Task: estimate the DFT-LDA result for tetragonal ordered Sn0.1Si0.4Ge0.5 [#82].
Answer: directionally averaged hole effective mass (harmonic mean) 0.142 mₑ, Hill-averaged shear modulus GH 56.78 GPa, Hill-averaged Young's modulus 137.4 GPa, elastic tensor component C11 145.0 GPa and elastic tensor component C12 41.00 GPa

Q: What does DFT-LDA give for rock-salt GaAs?
A: The cell volume per atom is 18.6 Å³ per atom.
In experiments on GaAs (F-43m), the volume is 22.59 Å³/atom (diffraction).

Q: What does GFN1-xTB (tight binding) give for Ge5Si [Imm2] (+0.75% biaxial strain in the (001) plane)?
A: The cell volume per atom is 24.1 Å³ per atom.

Q: What does GGA-PBEsol give for orthorhombic TlHClF [#46]?
A: The ρ_calc is 5.325 g/cm^3, the mean nearest-neighbour distance is 1.697 Å, the unit cell dimension a is 7.445 Å, the unit cell dimension b is 6.604 Å, the cell length c is 6.592 Å and the Tl-site bond length averaged over the 12 nearest neighbours is 3.264 Å.

Task: estimate the GGA-PBEsol result for monoclinic ordered Hf0.25Zr0.25Ti0.5O2 [#6] (uniaxial [001] strain of +2%, laterally clamped).
Answer: mean nearest-neighbour distance 1.897 Å, shortest Zr–neighbor distance in the first coordination shell 1.977 Å and distance from Zr to its farthest first-shell neighbor 2.133 Å

Q: What does GLLB-SC give for tetragonal ordered Ba0.5Sr0.5TiO3 [#107] (+4.5% uniaxial deformation along [100])?
A: The directionally averaged hole effective mass (harmonic mean) is 1.379 mₑ.

Q: What does GGA-PBE give for Sr2HfTiO6 [Amm2] (-3% uniaxial strain along [010], other dimensions held) (remark: doubtful)?
A: The directionally averaged hole effective mass (harmonic mean) is 1.488 mₑ.

Task: estimate the GGA-PBEsol result for WC-type NbN (under +1.2% shear between [1-100] and [11-20]).
Answer: mean nearest-neighbour distance 2.211 Å, shortest N–neighbor distance in the first coordination shell 2.211 Å and distance from N to its farthest first-shell neighbor 2.220 Å

Task: estimate the GGA-PBE result for trigonal ordered Ga0.5Al0.5As [#156].
Answer: cell volume per atom 23.7 Å³ per atom

Q: What does GGA-PBE give for orthorhombic Zr2LaRbO6 [#38] ((001) biaxial strain, ε = +0.8%)?
A: The unit cell dimension a is 8.455 Å, the unit cell dimension b is 5.934 Å, the cell length c is 5.912 Å, the ρ_calc is 5.630 g/cm^3, the mean nearest-neighbour distance is 2.207 Å and the shortest Zr–neighbor distance in the first coordination shell is 2.071 Å.

Task: estimate the MACE-MPA-0+D3(BJ) (machine-learned potential) result for ZrSiO4 [Imm2].
Answer: cell volume per atom 24.5 Å³ per atom
Measurements on ZrSiO4 (I41/amd) find a volume of 10.99 Å³/atom (diffraction).

Task: estimate the revPBE result for monoclinic Sn2Sb2O7 [#14] (remark: doubtful: it includes the strain energy of another functional's geometry).
Answer: formation energy from the elements -1.07 eV per atom

Task: estimate the PBE+D3 result for monoclinic GaInO3 [#8] (+3% uniaxial deformation along [010]).
Answer: cell volume per atom 12.6 Å³ per atom
Measurements on unstrained GaInO3 (P63/mmc) find a volume of 11.42 Å³/atom (diffraction).

Task: estimate the GGA-PBEsol result for cubic Ga2PdLi [#225].
Answer: formation energy from the elements -0.55 eV per atom

Q: What does HSE give for tetragonal WO2 [#136] (at the lattice parameters of SnO2)?
A: The calculated band-gap energy is 0.00 eV.

Q: What does GGA-PBEsol give for NbMoCSi [P3m1]?
A: The basal-plane resistivity scaling figure of merit (ρ0λ) is 12.31 10⁻¹⁶ Ω m² and the ρλ product along [001] is 11.33 10⁻¹⁶ Ω m².